DFT results

DD-r2SCANH gives a neutral Co vacancy (VCo) in CoLaN₃ (#2) (cell size N_atoms = 30) (remark: doubtful) a computed largest gap near EF of 0.786 eV and a computed energy separation between the highest filled and lowest empty states of 0.786 eV.
r²SCAN predicts that a neutral O vacancy (VO) (site 2 of 4) in Zn₆MgO₇ (#44) (cell size N_atoms = 28) has a computed largest gap near EF of 1.408 eV and a computed energy separation between the highest filled and lowest empty states of 1.408 eV.
PBE0-1/3 gives a Cu substitutional on Zn (CuZn) in paraelectric α-potassium tetrabromozincate (25% Cu substitution) (remark: doubtful) a computed largest gap near EF of 3.623 eV.
vdW-DF-C09 gives a neutral C vacancy in TlCrC2O6 (R-3) (30-atom cell) a computed largest gap near EF of 0.873 eV and a computed energy separation between the highest filled and lowest empty states of 0.000 eV.
TASK predicts that a Ge substitutional on Sb (GeSb) (site 1 of 4) in Al₅In₂Sb₇ (#44) (1-in-14 replacement) has a computed largest gap near EF of 1.468 eV and a computed energy separation between the highest filled and lowest empty states of 0.000 eV.
HSE predicts that a Se substitutional on Br (SeBr) (site 2 of 2) in AuFr₅Br₄ (#69) (1-in-12 replacement) has a computed largest gap near EF of 1.679 eV, a computed energy separation between the highest filled and lowest empty states of 0.709 eV and a total spin magnetic moment of the cell of 1 μB.
TASK predicts that a Sb substitutional on Te (SbTe) (site 1 of 2) in ordered Mg₀.₅Cd₀.₅Se₀.₂₅Te₀.₇₅ (#25) (1-in-12 replacement) has a computed largest gap near EF of 2.402 eV and a computed energy separation between the highest filled and lowest empty states of 0.000 eV.
DD-r2SCANH predicts that Mn₂Ba₂As₂O (#12) has a computed largest gap near EF of 1.609 eV, a computed energy separation between the highest filled and lowest empty states of 1.609 eV and a max. atomic spin moment ms of 3.939 μB.
In experiments on ScVO4 (I41/amd), the optical gap is 3.49 eV (77 K, lowest band of the luminescence excitation spectrum). DFT-LDA gives scheelite-type ScVO4 (I41/a) a computed largest gap near EF of 2.457 eV and a computed energy separation between the highest filled and lowest empty states of 2.457 eV.
r²SCAN gives an As substitutional on Se (AsSe) (next to 3 Cd and 1 Mg) in ordered Mg₀.₁₂₅Cd₀.₇₅Zn₀.₁₂₅Se (#119) (1-in-16 replacement) (remark: doubtful) a computed largest gap near EF of 0.844 eV.
HSE predicts that a S substitutional on O (SO) in SnTiBa₂O₆ (#225) (1-in-24 replacement) has a computed largest gap near EF of 3.650 eV and a computed energy separation between the highest filled and lowest empty states of 3.650 eV.
r²SCAN predicts that a neutral S vacancy (VS) (site 1 of 4) in ordered Cd₀.₈Hg₀.₂S₀.₈Se₀.₂ (#8) (cell size N_atoms = 30) has a computed largest gap near EF of 0.909 eV and a computed energy separation between the highest filled and lowest empty states of 0.909 eV.
HSE predicts that ordered Ga₀.₇₅Al₀.₂₅As₀.₅Sb₀.₅ (#5) has a computed largest gap near EF of 1.299 eV and a computed energy separation between the highest filled and lowest empty states of 1.299 eV.
HISS predicts that a sheet of MoCu₂Br₆ (remark: doubtful) has a computed largest gap near EF of 1.275 eV.
N12 predicts that a neutral F interstitial in ZnTiN2 (I-42d) (40-atom cell) (remark: doubtful: the moment doesn't fit the electron count, so bands are partly filled on this k-mesh) has a computed largest gap near EF of 1.733 eV and a computed energy separation between the highest filled and lowest empty states of 0.000 eV.
When undoped GaAs0.5Sb0.5 (alloy, F-43m) is measured, the band gap is 0.81 eV. HSE predicts that a Zn substitutional on Ga (ZnGa) (next to 1 As and 3 Sb) in ordered GaAs₀.₅Sb₀.₅ (#31) (1-in-16 replacement) has a computed largest gap near EF of 0.401 eV and a computed energy separation between the highest filled and lowest empty states of 0.000 eV.
r²SCAN predicts that a Te substitutional on As (TeAs) (next to 1 Al and 3 Ga) in ordered Ga₀.₆Al₀.₄As₀.₆Sb₀.₄ (#8) (1-in-9 replacement) has a computed largest gap near EF of 1.128 eV and a computed energy separation between the highest filled and lowest empty states of 0.000 eV.
HISS gives ordered Sn₀.₁₂₅Ge₀.₁₂₅Si₀.₇₅ (#25) a computed largest gap near EF of 1.040 eV and a computed energy separation between the highest filled and lowest empty states of 1.040 eV.
HISS gives Sb₂Se₂Te (#160) a computed largest gap near EF of 0.687 eV and a computed energy separation between the highest filled and lowest empty states of 0.687 eV.
As measured, Zn2GeO4 (R-3) has a band gap of 4.68 eV. HISS gives Zn₂GeO₄ (zinc germanate) (#148) a computed largest gap near EF of 5.090 eV and a computed energy separation between the highest filled and lowest empty states of 5.090 eV.
rMS-RPBEl predicts that Pb substituting for Ta in monoclinic LaTaO4 (P21/c) (12.5% Pb) has a computed largest gap near EF of 2.179 eV and a computed energy separation between the highest filled and lowest empty states of 0.854 eV.
HSE predicts that a Ba substitutional on Sr (BaSr) in MoSrF₆ (#149) (1-in-6 replacement) (remark: doubtful) has a computed largest gap near EF of 2.317 eV.
DD-r2SCANH gives Rb2MgMnF6 (P4/mmm) (remark: not the ground state) a computed largest gap near EF of 8.506 eV, a computed energy separation between the highest filled and lowest empty states of 8.506 eV and a max. atomic spin moment ms of 4.692 μB.
DD-r2SCANH gives a neutral Zn interstitial (Znᵢ) in ordered Cd₀.₂₅Zn₀.₇₅S₀.₇₅Te₀.₂₅ (#160) (cell size N_atoms = 32) a computed largest gap near EF of 2.837 eV and a computed energy separation between the highest filled and lowest empty states of 2.837 eV.
HSE predicts that a Se substitutional on Br (SeBr) in AcOBr (actinium oxybromide) (#129) (25% Se substitution) has a computed largest gap near EF of 3.311 eV, a computed energy separation between the highest filled and lowest empty states of 1.011 eV, a total spin magnetic moment of the cell of 1 μB and a max. atomic spin moment ms of 0.488 μB.
HSE predicts that N substituting for O in Ba2MnWO6 (I4/mmm) (1 in 18) (remark: not the ground state) has a computed largest gap near EF of 0.799 eV, a computed energy separation between the highest filled and lowest empty states of 0.799 eV, a total spin magnetic moment of the cell of 14 μB and a max. atomic spin moment ms of 4.316 μB.
HLE17 gives a Rh substitutional on Ge (RhGe) in pyrite-type GeN₂ (1-in-16 replacement) a computed largest gap near EF of 2.407 eV and a computed energy separation between the highest filled and lowest empty states of 0.000 eV.
GGA-PBEsol predicts that a Pb substitutional on Al (PbAl) (site 6 of 7) in ordered In₀.₁₂₅Al₀.₈₇₅P₀.₂₅As₀.₇₅ (#6) (1-in-14 replacement) has a computed largest gap near EF of 0.272 eV and a computed energy separation between the highest filled and lowest empty states of 0.000 eV.
In the lab, undoped ZnCu2SiTe4 (tetragonal, I-42m) shows a band gap of 1.47 eV. HISS predicts that a Nb substitutional on Si (NbSi) in stannite ZnCu₂SiTe₄ (#121) (1-in-4 replacement) has a computed largest gap near EF of 1.313 eV, a computed energy separation between the highest filled and lowest empty states of 1.313 eV, a total spin magnetic moment of the cell of 1 μB and a max. atomic spin moment ms of 0.865 μB.
r2SCAN+D3(BJ)-ATM gives a Hf substitutional on Nb (HfNb) in Nb₂SrBa₃O₉ (#164) (1-in-4 replacement) a computed largest gap near EF of 3.176 eV and a computed energy separation between the highest filled and lowest empty states of 0.000 eV.
PBE0-1/3 predicts that Zn₆MgS₇ (#160) has a computed largest gap near EF of 4.784 eV and a computed energy separation between the highest filled and lowest empty states of 4.784 eV.
r2SCAN-L gives a neutral Sc-on-In antisite defect (ScIn) (site 1 of 2) in GaInScN₃ (#5) (cell size N_atoms = 36) a computed largest gap near EF of 2.117 eV and a computed energy separation between the highest filled and lowest empty states of 2.117 eV.